{"compound": "C15 ZrFe₂", "method": "HSE06+D3", "spin magnetic moment of Zr [μB]": 0.93, "spin magnetic moment of Fe [μB]": 2.95, "lab value": "ordered moment = 0.32 μB (for Zr, opposite to the moments of iron, at 4.2 K, by polarised neutron diffraction, on a single crystal), ordered moment = 2.11 μB (single crystal, for Fe, 4.2 K, polarized and unpolarized neutron diffraction)"}